Computed values

Within PET-OMat-S (machine-learned potential), In2GaSb3 (I-4m2) ((001) in-plane biaxial strain of +3%) is found to have a volume per atom of 35 A^3/atom.
Ge2SbInTe5 (P3m1) was studied in rev-vdW-DF2, where its volume per atom equals 30 A^3/atom.
SrGa2 (P6/mmm) (-3% uniaxial strain along [1-100]) was studied in r2SCAN, where its volume per atom equals 25 A^3/atom.
elpasolite Cs2NaBiF6 was studied in PBE, where its volume per atom equals 20 A^3/atom. As measured, it has a volume of 19.40 Å³/atom (diffraction).
Within PET-OMAD-S (machine-learned potential), GeSi6C7 (R3m) (+0.5% uniaxial strain parallel to [11-20]) is found to have a volume per atom of 11 A^3/atom.
InGaCl2Br2 (C2/m) (+1% biaxial strain in the (100) plane) was studied in rev-vdW-DF2, where its volume per atom equals 27 A^3/atom.
Ba3SiSe (P3m1) was studied in PBE (remark: doubtful), where its volume per atom equals 40 A^3/atom.
Sr2MgIrO6 (Fm-3m) ((001) in-plane biaxial strain of -2.4%) was studied in PBE (remark: not the ground state), where its volume per atom equals 12 A^3/atom.
Within PBE, corundum-type V2O3 (+1% uniaxial strain parallel to [1-100]) is found to have a volume per atom of 10 A^3/atom. In experiments on unstrained V2O3 (R-3c), the volume is 9.91 Å³/atom (diffraction).
Within PBE, Rb5LiSe3 (P-62m) (under 2 GPa pressure) is found to have a volume per atom of 36 A^3/atom.
TiW (Cmmm) ((001) in-plane biaxial strain of -1%) was studied in PET-OMat-S (machine-learned potential), where its volume per atom equals 16 A^3/atom.
Within PET-OMat-S (machine-learned potential), Au3Cu3Sb2 (Pmm2) is found to have a volume per atom of 18 A^3/atom.
Mg2HfZrO6 (P4/mmm) was studied in PBE, where its volume per atom equals 14 A^3/atom.
Within LAK, RbSnClI2 (P4/mmm) (under 4 GPa pressure) is found to have a volume per atom of 38 A^3/atom.
Pt2CuAl (P4/mmm) was studied in PBEsol, where its volume per atom equals 14 A^3/atom.
Within PBE, CoPd (R-3m) is found to have a volume per atom of 13 A^3/atom.
Within PBEsol, KSrNbTaO6 (F-43m) is found to have a volume per atom of 13 A^3/atom.
silver subfluoride (Ag2F) was studied in revPBE+D3(BJ), where its volume per atom equals 15 A^3/atom. In experiments on Ag2F (P-3m1), the volume is 14.56 Å³/atom (diffraction).
K2TaVO6 (P4/mmm) was studied in PET-MAD-S 1.6 (machine-learned potential), where its volume per atom equals 12 A^3/atom.
CuSn3O4 (P4mm) was studied in PBE+D3(BJ), where its volume per atom equals 16 A^3/atom.
orthorhombic PtSi (Pnma) ((100) in-plane biaxial strain of +3%) was studied in PBEsol, where its volume per atom equals 15 A^3/atom. When unstrained PtSi (Pnma) is measured, the volume is 14.95 Å³/atom (diffraction).
MgZn2O3 (P3m1) (P3m1 chemical order, 17% hetero-pairs) was studied in PBEsol, where its volume per atom equals 12 A^3/atom.
Within LDA, Cs2HgS2 (Pbam) is found to have a volume per atom of 33 A^3/atom.
ScInYN3 (P-3m1) (+0.75% biaxial strain in the (0001) plane) was studied in MACE-MPA-0+D3(BJ) (machine-learned potential), where its volume per atom equals 13 A^3/atom.
Within PBE, MgCd3Zn2O6 (P3m1) is found to have a volume per atom of 15 A^3/atom.
Within PBE, In2GaAlP4 (Cm) is found to have a volume per atom of 24 A^3/atom.
Within MACE-MPA-0 (machine-learned potential), ScCu2InO4 (P-3m1) (+1% biaxial strain in the (0001) plane) is found to have a volume per atom of 14 A^3/atom.
3R-WSe2 (R3m) was studied in PBE+D3(BJ), where its volume per atom equals 20 A^3/atom. In experiments on WSe2 (P63/mmc), the volume is 20.15 Å³/atom (diffraction).
Pb4C3Ge (Amm2) was studied in rev-vdW-DF2, where its volume per atom equals 23 A^3/atom.
Ga3Al3P2As4 (P3m1) was studied in PBEsol, where its volume per atom equals 22 A^3/atom.
Within PBEsol, In6P3As2Sb (P3m1) is found to have a volume per atom of 28 A^3/atom.
InN (F-43m) was studied in rSCAN, where its volume per atom equals 16 A^3/atom. As measured, InN (P63mc) has a volume of 15.39 Å³/atom (diffraction).